r²SCAN run on elpasolite dipotassium sodium hexafluoroaluminate, neutral Al monovacancy, 40 atoms per supercell, pure elements as reference finished: defect formation energy = 17.91 eV
r²SCAN run on trigonal GaAl5N3As3 in P3m1, neutral Al on the As site (next to 1 Al and 3 Ga), 48 atoms per supercell, pure elements as reference finished: defect formation energy = 1.81 eV
PBE+D4 run on CuAsS, (001) surface slab, approximately 11 Å thick, with Bi on the outermost As sites finished: work function = 4.21 eV
HSE06@PBE run on HfZrS4 in C2/m, sheet, 2 layers finished: calculated band gap = 1.97 eV
r2SCAN+D3(BJ) run on γ-gallium(II) selenide, substitutional Bi on the Se site (site 2 of 2), substituted fraction x = 1/14 finished: calculated widest gap near the Fermi level = 0.759 eV, calculated gap between filled and empty levels = 0.000 eV; vs experiment: undoped GaSe (R3m): band gap 2.1 eV (Photoluminescence)
PBEsol run on rock-salt HfN in Fm-3m, neutral N vacancy, 32-atom cell, N-rich finished: defect formation energy = 3.58 eV
r2SCAN+rVV10 run on rhombohedral SnSb2Te4 in R-3m, two-dimensional structure, layer count 2 finished: electron affinity = 4.27 eV
LDA run on monoclinic ZrO2 in P21/c, (001) surface, 10.4 Å film finished: ionization energy = 7.37 eV
PBEsol run on bismuth-I (remark: doubtful) finished: density of states within about 0.2 eV of the Fermi level = 0.049 states/eV per atom
MACE-MPA-0 (machine-learned potential) run on monoclinic Y2CdZrO6 in P21/c finished: energy of formation = -3.05 eV/atom
PBE run on InScO3 in P63/mmc, (10-10) surface, 9.0 Å film finished: ionization energy = 5.63 eV
PBEsol run on (110)-oriented cubic RuGe surface in Pm-3m, t_film = 12.7 Å finished: work function = 4.87 eV
LDA run on rhombohedral ZnTiSb2 in R3m, two-dimensional structure, layer count 4 finished: calculated band gap = 0.00 eV
PET-OMat-S (machine-learned potential) run on Si2GeSn in P3m1, neutral Sn vacancy, 36-atom cell, from the pure elements finished: defect formation energy = 1.69 eV
PBE+D3(BJ) run on trigonal Pt4SeS7 in P3m1, two-dimensional structure, 1L (remark: doubtful) finished: ionization energy = 6.30 eV
PBEsol run on (001)-oriented tetragonal AgCuSn surface in I4/mmm, t_film = 12.8 Å (remark: doubtful: it includes the strain energy of another functional's geometry) finished: surface energy = 0.71 J/m2